DFT results

Mo2Ta in Cmmm, in the unit cell of TaNb2
functional: PBEsol
N(E) within ~0.2 eV of E_F: 0.536 states/eV per atom

MgLa2SiO6 in R-3, -3.6% biaxial strain in the (0001) plane, other dimensions held
functional: HSE06+BSE
index of refraction n at a wavelength of 589 nm accounting for electron-hole attraction: 2.157

HfSc2CdO6 in P-6m2
functional: LDA
N(E) within ~0.2 eV of E_F: 0.104 states/eV per atom

Pt6CoCr in P4mm, under biaxial strain of +1% in the (001) plane
functional: PBEsol
N(E) within ~0.4 eV of E_F: 1.315 states/eV per atom
largest on-site spin moment: 2.638 μ_B
E(ε) − E(0): 3.156 meV/atom
average in-plane stress (tensile positive): 3.354 GPa

CoPd5 in R32, at 12 GPa
functional: MEAM (force field)
mean atomic volume: 13 Å3/atom

AlZnY2 in P4/mmm
functional: r²SCAN
N(E) within ~0.2 eV of E_F: 0.535 states/eV per atom
average Fermi velocity: 3.913 10⁵ m/s
Hill-averaged shear modulus G_H: 43.07 GPa
VRH Young's modulus: 106.4 GPa
elastic constant C11: 98.51 GPa
elastic constant C12: 47.24 GPa

C6H9BrN2S2 in C2/c
functional: DD-RSH-CAM
computed direct band gap: 5.266 eV

IrCr5 in P4/mmm, under biaxial strain of +3% in the (001) plane
functional: PBEsol
remark: doubtful
ε_zz (z normal to the (001) plane): -2.573 %

tetradymite-type Bi2Se2Te, uniaxially strained by +3.6% along [0001]
functional: HSEsol
computed energy gap: 1.4 eV
measured: unstrained Bi2Se2Te (alloy, R-3m): band gap 0.25 eV (ARPES at 10-80 K)

PtPd2Yb in P4/mmm, under biaxial strain of +1.6% in the (001) plane
functional: LDA+SOC
mean atomic volume: 16 Å3/atom

AlScN2 in C2/m, in the unit cell of GaAlN2
functional: r²SCAN0
computed direct band gap: 3.865 eV

HgMg4Te5 in R-3m, at p = 1 GPa
functional: r²SCAN
N(E) within ~0.2 eV of E_F: 0.162 states/eV per atom

Y2BiTe in Fd-3m
functional: SevenNet-0 (machine-learned potential)
formation enthalpy: -1.2 eV atom⁻¹

Fe6TiGe6 in Immm, in the unit cell of MnFe6Ge6
functional: PBEsol
computed energy gap: 0.0 eV

RhIrCr2Nb4 in P4/mmm
functional: OFR2
N(E) within ~0.2 eV of E_F: 0.702 states/eV per atom

Fe7InN2 in Fm-3m, +1.5% biaxial strain in the (001) plane
functional: r²SCAN
remark: doubtful
net magnetization: 1.7 μB per atom

In2RuZr6 in P-62m
functional: PBEsol
mean atomic volume: 21 Å3/atom

Ba2TiRuO6 in P4/mmm, P4/mmm order with 33% unlike pairs
functional: GAM
N(E) within ~0.4 eV of E_F: 0.389 states/eV per atom

MnRuSr2O6 in P4/mcc
functional: PBEsol
net magnetization: 0.3 μB per atom

SrTe3 in P-42_1m
functional: HSE06
computed energy gap: 1.3 eV

PdCoV6 in Pm-3
functional: r²SCAN
N(E) within ~0.2 eV of E_F: 1.284 states/eV per atom

NbTaLa2O8 in C2, under biaxial strain of -1.5% in the (100) plane
functional: vdW-DF-C09
computed direct band gap: 3.760 eV

Cu4AgNi3 in P2/m
functional: PET-OMat-S (machine-learned potential)
Hill-averaged shear modulus G_H: 59.35 GPa
VRH Young's modulus: 158.0 GPa
ν_H: 0.331
polycrystalline longitudinal elastic wave velocity v_l: 5.042 km/s
shear sound speed (polycrystalline): 2.534 km/s
Debye temperature Θ_D from the average sound velocity: 368.7 K

SiGeS4 in I-4, under biaxial strain of -1% in the (100) plane
functional: LDA
remark: doubtful
hole eff. mass (directional harmonic avg.): 1.133 m0